[PBEsol] TaVMoIr intermetallic in #216: formation energy = -0.33 eV/atom
[PBEsol] cubic indium nitride, under biaxial strain of +1.6% in the (001) plane: volume = 15.6 Å³/atom [experiment: unstrained InN (P63mc): volume = 15.39 Å³/atom (diffraction)]
[GLLB-SC] Na2TiTeO6 in #146, under biaxial strain of -2.4% in the (0001) plane: calculated smallest direct gap = 5.444 eV
[PET-OMat-S (machine-learned potential)] ordered In0.75Ga0.25P0.75Sb0.25 in #160, +3% [1-100] uniaxial strain, lateral dimensions fixed (remark: without LO-TO splitting): highest zone-center phonon = 324 cm-1
[HSE06] Li2TlPBr6 in #148: calculated band gap = 2.75 eV
[PET-OMat-S (machine-learned potential)] tin phosphide (Sn3P4) in #215: longitudinal speed of sound in a polycrystal = 4.140 km/s, transverse speed of sound in a polycrystal = 2.483 km/s, elastic Debye temperature = 276.8 K
[r2SCAN] Li2LuO6Cl in R-3, at 8 GPa (remark: doubtful: two programs disagree under PBEsol; without LO-TO splitting): highest zone-center phonon = 760 cm-1
[rVV10] ZrSe3 (zirconium triselenide) in #11, under biaxial strain of +1.5% in the (001) plane: calculated band gap = 0.37 eV [experiment: unstrained ZrSe3 (ZrSe3 type, P21/m): optical gap = 1.25 eV]
[PBEsol] SnO2 (tin dioxide) in #61, under biaxial strain of +0.5% in the (001) plane (remark: without LO-TO splitting): highest zone-center phonon = 699 cm-1 [experiment: unstrained SnO2 (rutile, P42/mnm): highest zone-centre phonon = 779.2 cm⁻¹ (powder, Raman)]
[HSE06] ordered Zn0.25Cd0.75S0.25Se0.5Te0.25 in #38: calculated band gap = 0.87 eV
[r2SCAN] GeSi10C in P3m1: formation energy = 0.17 eV/atom
[LDA] ErCu4Zn intermetallic in #216, at the lattice parameters of ScCu4Zn: density of states within about 0.2 eV of the Fermi level = 3.023 states/eV per atom, spin polarisation near the Fermi level = -84.40 %, largest spin moment on one atom = 2.510 μB